Computed values

MS-PBEl predicts that the (001) surface of orthorhombic BaCuSn2 (Cmcm, #63) (d_slab = 9.2 Å) has a computed E_gap of 0.00 eV.
DFT (LDA) predicts that orthorhombic Cr3Au5 (Cmmm, #65) (remark: not the ground state) has a computed E_gap of 0.00 eV.
DFT-HSE06 gives the (11-20) surface of BaGa (P63/mmc) (8.4 Å film) a computed E_gap of 0.00 eV.
MS-PBEl gives the (100) surface of orthorhombic CaAg2SiSe4 (I222, #23) (d_slab = 3.5 Å) a computed E_gap of 2.31 eV.
HSE03 predicts that a sheet of rhombohedral Te2As2Se (R-3m, #166) (1 monolayer) has a computed E_gap of 1.12 eV. Measurements on bulk Te2As2Se (amorphous) find an optical gap of 0.89 eV (optical absorption edge).
r2SCAN50 gives monoclinic Ba2SiS5 (Cm, #8) a computed E_gap of 5.04 eV.
DFT-HSE06 predicts that the (001) surface of Y3Cu4Si2 (C2/m) (15.3 Å film) has a computed E_gap of 0.00 eV.
DFT-HSE06 gives the (001) surface of cubic SnSSe (F-43m, #216) (d_slab = 10.6 Å) a computed E_gap of 1.23 eV. As measured, SnSSe (alloy, P-3m1) has a band gap of 1.59 eV (nanostructure, diffuse reflectance).
HISS predicts that the (10-10) surface of hexagonal Sr3RhIn3Sn2 (P-62m, #189) (d_slab = 6.7 Å) has a computed E_gap of 0.00 eV.
DFT-HSE06 gives the (110) surface of tetragonal W5Ir4Ni (P4/mmm, #123) (d_slab = 3.9 Å) a computed E_gap of 0.00 eV.
HSE12 predicts that the (100) surface of Cs2IrCl4Br2 (I4/mmm) (14.8 Å film) (remark: doubtful: the cells may be in different spin or electronic states, so their differences needn't come from the stated change) has a computed E_gap of 1.56 eV.
DFT (LDA) gives the (0001) surface of rhombohedral BaPb3 (R-3m, #166) (d_slab = 22.9 Å) a computed E_gap of 0.00 eV. As measured, bulk BaPb3 (R-3m) has a band gap of 0 eV (a metal, no gap).